We ran DFT (PBE) on monoclinic H2YGaO4 (No. 6) (under biaxial strain of -1% in the (001) plane) and found that its cell length a is 4.637 angstrom, its b-axis length is 3.252 angstrom, its lattice parameter c is 5.233 angstrom, its density is 4.729 g cm⁻³, its average nearest-neighbor distance ⟨d_NN⟩ is 1.433 angstrom and its shortest H nearest-neighbour distance is 1.017 angstrom.
We ran DFT-LDA on cubic Mo (No. 229) and found that its cell length a is 3.115 angstrom, its density is 10.54 g cm⁻³, its average nearest-neighbor distance ⟨d_NN⟩ is 2.698 angstrom and its shortest distance between molybdenum and a neighbouring atom is 2.698 angstrom. When it is measured, a = 3.14 Å (bcc, 293 K) and the density is 10.28 g/cm³.
When tetragonal BaCaFe2O6 (No. 123) (FM state) is calculated with DFT (PBEsol), the cell length a is 3.828 angstrom, the lattice parameter c is 7.589 angstrom, the density is 5.750 g cm⁻³ and the average nearest-neighbor distance ⟨d_NN⟩ is 2.044 angstrom.
When orthorhombic AgGaOS (No. 25) is calculated with DFT (PBEsol), the cell length a is 3.270 angstrom, the b-axis length is 3.640 angstrom, the lattice parameter c is 5.678 angstrom, the density is 5.545 g cm⁻³, the average nearest-neighbor distance ⟨d_NN⟩ is 2.101 angstrom and the shortest S nearest-neighbour distance is 2.270 angstrom.
We ran DFT (PBE) on tetragonal Sr2Ni4Cu2P5 (No. 139) and found that its cell length a is 3.984 angstrom and its lattice parameter c is 24.83 angstrom.
When orthorhombic Fe5Co2 (No. 69) (under biaxial strain of -2.4% in the (001) plane) is calculated with DFT (PBE), the cell length a is 2.769 angstrom, the b-axis length is 3.933 angstrom, the lattice parameter c is 28.61 angstrom, the density is 8.465 g cm⁻³, the average nearest-neighbor distance ⟨d_NN⟩ is 2.405 angstrom and the shortest Fe nearest-neighbour distance is 2.405 angstrom.
We ran DFT (PBEsol) on Li2SnN2 (P-3m1) (+0.5% uniaxial strain along [0001]) and found that its cell length a is 3.255 angstrom, its lattice parameter c is 5.468 angstrom, its density is 5.316 g cm⁻³, its average nearest-neighbor distance ⟨d_NN⟩ is 2.093 angstrom, its shortest N nearest-neighbour distance is 2.054 angstrom and its longest N bond length in the first coordination shell is 2.250 angstrom.
We ran DFT (PBEsol) on trigonal GaAlAsSb (No. 156) and found that its cell length a is 4.159 angstrom, its lattice parameter c is 6.865 angstrom, its density is 4.738 g cm⁻³ and its average nearest-neighbor distance ⟨d_NN⟩ is 2.510 angstrom.
We ran r2SCAN meta-GGA on trigonal TaNbN2 (No. 156) and found that its cell length a is 3.157 angstrom, its lattice parameter c is 18.16 angstrom, its density is 9.596 g cm⁻³ and its average nearest-neighbor distance ⟨d_NN⟩ is 1.972 angstrom.
We ran DFT (PBEsol) on trigonal LaYbAl2O6 (No. 164) (at a pressure of 10 GPa) and found that its cell length a is 3.456 angstrom, its lattice parameter c is 11.23 angstrom, its density is 6.602 g cm⁻³, its average nearest-neighbor distance ⟨d_NN⟩ is 1.909 angstrom and its average La-site bond length (6 nearest neighbors) is 2.309 angstrom.
We ran DFT (PBEsol) on trigonal B3As2Sb (No. 156) (-1.6% axial strain in the [0001] direction) and found that its cell length a is 3.499 angstrom, its lattice parameter c is 8.427 angstrom, its density is 5.652 g cm⁻³, its average nearest-neighbor distance ⟨d_NN⟩ is 2.076 angstrom, its shortest As nearest-neighbour distance is 2.030 angstrom and its longest As bond length in the first coordination shell is 2.120 angstrom.
When LiGd2ZnIn2 (P-6m2) is calculated with DFT (PBE), the cell length a is 4.798 angstrom, the lattice parameter c is 7.216 angstrom, the density is 7.116 g cm⁻³ and the average nearest-neighbor distance ⟨d_NN⟩ is 2.948 angstrom.
We ran DFT (PBE) on InGaAlAs3 (P3m1) and found that its cell length a is 4.166 angstrom, its lattice parameter c is 10.22 angstrom, its density is 4.718 g cm⁻³ and its average nearest-neighbor distance ⟨d_NN⟩ is 2.511 angstrom.
We ran DFT (PBEsol) on a sheet of CdCl2 and found that its cell length a is 3.815 angstrom, its average nearest-neighbor distance ⟨d_NN⟩ is 2.630 angstrom and its vertical distance between the top and bottom atoms is 2.876 angstrom.
We ran DFT (PBE) on monoclinic Sc3NiB2C2 (No. 12) and found that its cell length a is 5.726 angstrom, its b-axis length is 12.28 angstrom, its lattice parameter c is 5.726 angstrom and its conventional-cell β is 105.7 °.
When rhombohedral Eu4ZrAl15 (No. 166) is calculated with PBE+U, the cell length a is 6.194 angstrom and the lattice parameter c is 36.42 angstrom.
When α-NaFeO2-type SrHfN2 is calculated with DFT (PBEsol), the cell length a is 3.317 angstrom, the lattice parameter c is 17.59 angstrom, the density is 8.744 g cm⁻³ and the average nearest-neighbor distance ⟨d_NN⟩ is 2.332 angstrom. Measurements on SrHfN2 (R-3m) find a = 3.345, c = 17.678 Å (powder X-ray diffraction).
We ran DFT (PBE) on tetragonal NiHgSi4 (No. 123) (at a pressure of 6 GPa) and found that its cell length a is 3.612 angstrom, its lattice parameter c is 7.445 angstrom, its density is 6.352 g cm⁻³, its average nearest-neighbor distance ⟨d_NN⟩ is 2.429 angstrom and its average Hg-site bond length (8 nearest neighbors) is 2.873 angstrom.
When rhombohedral LiBiO3 (No. 167) (at a pressure of 5 GPa) is calculated with r2SCAN meta-GGA, the cell length a is 5.311 angstrom, the lattice parameter c is 14.03 angstrom, the density is 7.671 g cm⁻³, the average nearest-neighbor distance ⟨d_NN⟩ is 1.910 angstrom, the shortest Li nearest-neighbour distance is 1.867 angstrom and the longest Li bond length in the first coordination shell is 1.867 angstrom.
We ran PBE+U on monoclinic YRe2FeO8 (No. 13) and found that its cell length a is 5.281 angstrom, its b-axis length is 5.639 angstrom, its lattice parameter c is 10.72 angstrom and its conventional-cell β is 112.7 °.
When tetragonal Co3Ag (No. 139) (FM state) is calculated with DFT (PBE), the cell length a is 3.699 angstrom, the lattice parameter c is 7.371 angstrom, the density is 9.376 g cm⁻³ and the average nearest-neighbor distance ⟨d_NN⟩ is 2.611 angstrom.
When cubic Hf3N4 is calculated with r2SCAN meta-GGA, the cell length a is 6.683 angstrom, the density is 13.16 g cm⁻³ and the average nearest-neighbor distance ⟨d_NN⟩ is 2.187 angstrom. In experiments on Hf3N4 (I-43d), a = 6.701 Å (Th3P4 type) and the density is 13.06 g/cm³ (cubic (c-Hf3N4)).
We ran DFT (PBEsol) on trigonal Ga2AlP2N (No. 156) (under biaxial strain of -1% in the (11-20) plane) and found that its cell length a is 3.623 angstrom, its lattice parameter c is 8.817 angstrom, its density is 3.981 g cm⁻³, its average nearest-neighbor distance ⟨d_NN⟩ is 2.120 angstrom, its shortest N nearest-neighbour distance is 1.876 angstrom and its longest N bond length in the first coordination shell is 1.876 angstrom.
When Au6CdZrSe6 (R3) (+0.75% biaxial strain in the (0001) plane) is calculated with DFT (PBEsol), the cell length a is 7.762 angstrom, the lattice parameter c is 19.63 angstrom, the density is 9.044 g cm⁻³, the average nearest-neighbor distance ⟨d_NN⟩ is 2.526 angstrom, the shortest Cd nearest-neighbour distance is 2.622 angstrom and the longest Cd bond length in the first coordination shell is 2.622 angstrom.
When Na2Si2O5 (I41/a) is calculated with DFT (PBEsol), the cell length a is 12.32 angstrom, the lattice parameter c is 7.014 angstrom, the density is 2.272 g cm⁻³ and the average nearest-neighbor distance ⟨d_NN⟩ is 1.776 angstrom. When it is measured, a = 11.869, c = 7.176 Å (diffraction). When Na2Si2O5 (amorphous) is measured, the density is 2.49 g/cm³.
We ran rVV10 on alpha-MoCl3 (C2/m) (-2.4% biaxial strain in the (001) plane) and found that its cell length a is 6.002 angstrom, its b-axis length is 9.617 angstrom, its lattice parameter c is 6.375 angstrom, its density is 3.820 g cm⁻³, its average nearest-neighbor distance ⟨d_NN⟩ is 2.426 angstrom and its shortest Cl nearest-neighbour distance is 2.390 angstrom. As measured, MoCl3 (C2/m) has a = 6.112, b = 9.782, c = 6.315 Å (300 K, powder X-ray diffraction, on the paper's own axes). As measured, unstrained MoCl3 (α, C2/m) has a density of 3.74 g/cm³.
We ran DFT (PBEsol) on monoclinic In5Al2N7 (No. 5) and found that its cell length a is 10.76 angstrom, its b-axis length is 4.801 angstrom, its lattice parameter c is 7.576 angstrom, its density is 6.218 g cm⁻³, its average nearest-neighbor distance ⟨d_NN⟩ is 2.008 angstrom and its conventional-cell β is 97.78 °.
We ran r2SCAN meta-GGA on orthorhombic TaNb2CN2 (No. 44) (under biaxial strain of -3% in the (001) plane) and found that its cell length a is 3.025 angstrom, its b-axis length is 4.256 angstrom, its lattice parameter c is 9.903 angstrom, its density is 10.60 g cm⁻³, its average nearest-neighbor distance ⟨d_NN⟩ is 2.126 angstrom and its shortest C nearest-neighbour distance is 2.103 angstrom.
When orthorhombic CaCu3Zn2 (No. 65) (under biaxial strain of -1% in the (010) plane) is calculated with DFT (PBE), the cell length a is 5.204 angstrom, the b-axis length is 9.011 angstrom, the lattice parameter c is 4.090 angstrom, the density is 6.261 g cm⁻³, the average nearest-neighbor distance ⟨d_NN⟩ is 2.607 angstrom and the shortest Cu nearest-neighbour distance is 2.521 angstrom.
When NaCl-type LiBr (at a pressure of 1.5 GPa) is calculated with r2SCAN meta-GGA, the cell length a is 5.377 angstrom, the density is 3.711 g cm⁻³, the average nearest-neighbor distance ⟨d_NN⟩ is 2.688 angstrom, the shortest Li nearest-neighbour distance is 2.688 angstrom, the longest Li bond length in the first coordination shell is 2.688 angstrom and the relative volume change is -4.326 %. In experiments on LiBr (NaCl structure, Fm-3m) at ambient pressure, a = 5.49 Å (x-ray diffraction) and the density is 3.464 g/cm³.
We ran DFT (PBEsol) on cubic MoRu2Al (No. 225) (at a pressure of 6 GPa) and found that its cell length a is 6.012 angstrom, its density is 9.935 g cm⁻³, its average nearest-neighbor distance ⟨d_NN⟩ is 2.603 angstrom, its shortest Ru nearest-neighbour distance is 2.603 angstrom, its longest Ru bond length in the first coordination shell is 2.603 angstrom and its relative volume change is -2.123 %.
We ran PBE+U on trigonal BaFe2Si2O8 (No. 165) and found that its cell length a is 5.451 angstrom and its lattice parameter c is 16.23 angstrom.